DFT results

With PBE, we obtain for PtNiSi2 (space group Pmn21, orthorhombic) (under biaxial strain of +0.8% in the (100) plane) a mean atomic volume of 14.0 Å³ per atom. Calculations on Ti2CN (space group R-3m) (+3% uniaxial strain along [1-100]) with GFN1-xTB (tight binding) yield an E(ε) − E(0) of 8.493 meV/atom and an axial stress under uniaxial loading (tensile positive) of 8.885 GPa. With LDA, we obtain for Fe6GaSn (space group P-6m2) (spins alternating (0001) planes) a magnetic moment per atom of 0.04 Bohr magnetons per atom. With LDA, we obtain for Sn2NF4I (space group Pmmm) a formation energy per atom of -1.04 eV per atom. Calculations on HfTi2VSi4 (space group Pmmm, orthorhombic) with PBE yield a mean atomic volume of 15.0 Å³ per atom. With PET-OMat-S (machine-learned potential), we obtain for fct PtFe a mean atomic volume of 14.3 Å³ per atom. As measured, it has a volume of 13.70 Å³/atom (diffraction). Calculations on Hg3SeTe2 (space group P3m1, trigonal) (uniaxially strained by -3.6% along [0001]) with r2SCAN+rVV10 yield an E(ε) − E(0) of 6.865 meV/atom and an axial stress under uniaxial loading (tensile positive) of -1.760 GPa. Calculations on BeGeP2 (space group R3m) with PBEsol yield a formation energy per atom of -0.18 eV per atom. Calculations on Pd3Cu (space group Cmmm) (+0.8% biaxial strain in the (001) plane) with MEAM (force field) yield a mean atomic volume of 13.9 Å³ per atom. With GLLB-SC, we obtain for Ge2STe (space group Cm, monoclinic) (under biaxial strain of -2.25% in the (100) plane) a calculated band gap of 0.39 eV. With revTPSS, we obtain for zinc-blende GaSb (space group F-43m) a mean atomic volume of 28.6 Å³ per atom. Calculations on HfZrSe4 (space group P-3m1, trigonal) with LDA yield a calculated band gap of 0.00 eV. Calculations on rock-salt titanium nitride (space group Fm-3m, cubic) with LDA yield a DOS within ~0.2 eV of E_F of 0.396 states/eV per atom and an average v_F of 7.392 10⁵ m/s. Calculations on CoAg (space group P3m1, trigonal) (under biaxial strain of -1% in the (0001) plane) with PBEsol yield a strain along the (0001) plane normal of 0.778 %. Calculations on MnTe (manganese telluride) (space group P63/mmc, hexagonal) (under biaxial strain of +1% in the (0001) plane) with SevenNet-l3i5 (machine-learned potential) (remark: doubtful: it relaxed to a cell whose proportions differ from the given one's by over 8%) yield a mean atomic volume of 23.1 Å³ per atom. Experiment gives unstrained MnTe (Fm-3m) a volume of 26.73 Å³/atom (diffraction). Calculations on Tl2Al2SSe3 (space group P3m1, trigonal) with PET-OMAD-S+D3(BJ) (machine-learned potential) yield a mean atomic volume of 24.7 Å³ per atom. Calculations on GaAlNP (space group R3m, rhombohedral) (under 10 GPa pressure) with PBE yield a mean atomic volume of 14.7 Å³ per atom. Calculations on InAs (space group P4/nmm) with r2SCAN+rVV10 (remark: doubtful) yield a DOS within ~0.2 eV of E_F of 0.208 states/eV per atom and an average v_F of 4.303 10⁵ m/s. With r2SCAN+D3(BJ)-ATM, we obtain for Sr2HfGeO6 (space group Fm-3m) (remark: doubtful) a directionally averaged hole effective mass (harmonic mean) of 1.183 m_e. With PBEsol0, we obtain for NaI (space group Fm-3m) a calculated band gap of 5.25 eV. Experimentally, it has a band gap of 5.8 eV. Calculations on Al2NP (space group P3m1, trigonal) with MACE-MPA-0 (machine-learned potential) yield an isotropic shear modulus μ (Hill approximation) of 54.37 GPa, an E_VRH of 141.4 GPa, a second-order elastic constant C11 of 175.1 GPa, a second-order elastic constant C12 of 84.06 GPa, a second-order elastic constant C13 of 74.47 GPa and a second-order elastic constant C33 of 255.9 GPa. With HSE06, we obtain for Mo2WO9 (space group P-3m1, trigonal) a calculated smallest direct gap of 1.277 eV. With LDA, we obtain for Sn2Hg6Se5Te3 (space group Pm, monoclinic) a calculated band gap of 0.00 eV. With revPBE+D3(BJ), we obtain for Al2PAs (space group R3m, rhombohedral) a calculated band gap of 1.41 eV. With r²SCAN, we obtain for Co3NiSi8 (space group C2/m, monoclinic) (under biaxial strain of +1.5% in the (100) plane) a mean atomic volume of 12.8 Å³ per atom. With PBEsol, we obtain for NiMn (space group R-3m, rhombohedral) (remark: doubtful) a mean atomic volume of 10.3 Å³ per atom. In the lab, NiMn (P4/mmm) shows a volume of 11.89 Å³/atom (diffraction). With PBE+D3(BJ), we obtain for WSTe (space group R3m, rhombohedral) an a-axis lattice constant of 3.327 Å, a cell length c of 19.31 Å, a density of 9.247 g/cm3 and a mean NN distance of 2.523 Å. With PBEsol, we obtain for Al8C3Sn3 (space group C2/m, monoclinic) (under 2.5 GPa pressure) a mean atomic volume of 16.8 Å³ per atom. Calculations on wurtzite indium phosphide with SCAN yield a mean atomic volume of 25.5 Å³ per atom. In experiments on InP (F-43m), the volume is 25.27 Å³/atom (diffraction). With r²SCAN, we obtain for LiInSe2 (lithium indium diselenide) (space group I4/mcm, tetragonal) a density of 4.846 g/cm3, a mean NN distance of 2.766 Å, an a-axis lattice constant of 7.532 Å, a cell length c of 6.758 Å and a mean distance between the lithium site and the 10 closest atoms of 3.255 Å. In experiments on LiInSe2 (orthorhombic, Pna21), the density is 4.47 g/cm³. Calculations on a free-standing 2D crystal of HfPt3Se8 (+1.6% equibiaxial in-plane strain) with PBEsol yield an ionisation energy of 5.40 eV. With rev-vdW-DF2, we obtain for NbWSe4 (space group Cm, monoclinic) a formation energy per atom of -0.71 eV per atom.